Calculated properties

Compound & Space group & System & observed & Functional & Result \\
\hline
gallium telluride & - & sheet & - & PBE+D3(BJ) & cell length a 4.071 angstrom; average nearest-neighbor distance ⟨d$_{NN}$⟩ 2.561 angstrom; vertical distance between the top and bottom atoms 5.018 angstrom \\
monoclinic La$_2$Pt$_4$AlGeSi$_2$ & P2$_1$/m & 2 + 2 superlattice & - & PBE & mean nearest-neighbour (NN) distance of germanium for a coordination number of 5 2.569 angstrom; mean nearest-neighbour (NN) distance of aluminum for a coordination number of 5 2.538 angstrom \\
orthorhombic platinum silicide & - & - & volume 14.95 Å³/atom (diffraction) & PBEsol & volume 14.9 Å^3/atom \\
lead chloride & - & sheet & - & HSE06@PBE & EA 3.99 eV \\